First-principles data

When α-cristobalite GaPO₄(110) surface (9.9 Å slab) is calculated with DFT (PBE) (remark: doubtful: it includes the strain energy of another functional's geometry), the γ_surf is 0.60 J/m^2.

We ran DFT (r2SCAN) on TiMoN₂ (P6̄) and found that its a-axis length is 5.077 Å and its unit-cell edge length c is 5.665 Å.

We ran hybrid DFT (HSE06) on the (010) surface of La3LuO6 (Cm) (3.8 Å film) and found that its electron affinity (EA) is 1.15 eV.

We ran PET-OMAD-S+D3(BJ) (machine-learned potential) on WZ InAs and found that its average volume per atom is 27.4 Å3/atom. Measurements on InAs (F-43m) find a volume of 27.79 Å³/atom (diffraction).